compound, space group, system, theory, atomic volume [Å³ per atom], expt.
Ge₂SeTe, "R3m, #160", ε_biax = +2% in the (0001) plane, rev-vdW-DF2, 27, -
Mg₂SeTe, "R-3m, #166", +1% axial strain in the [1-100] direction, HSE06, 23, -
NiAl2, P21/m, -, SevenNet-0 (machine-learned potential), 13, -
YGe₂TaO₈, "I-4, #82", -, r2SCAN, 11, -
RuNbZrC, "P-6m2, #187", -, HSE06, 14, -
BeZnSeTe, P3m1, at 1 GPa, PET-OMat-S (machine-learned potential), 23, -
K₄Fr₂I₄BrCl, "Cm, #8", -, PET-MAD-S 1.6 (machine-learned potential), 46, -
Mg4ClF7, Pm, -, PET-MAD-S 1.6 (machine-learned potential), 14, -
Zr4AuCu, Cmmm, -, MACE-MPA-0 (machine-learned potential), 20, -
VScO₄, "P2/c, #13", -, r2SCAN, 10, VScO4 (I41/amd): volume 11.72 Å³/atom (diffraction)
Zn₅BeS₄Te₂, "P3m1, #156", -, r2SCAN, 21, -
Zn₂Hg₂MgTe₅, "R3m, #160", -, r2SCAN, 32, -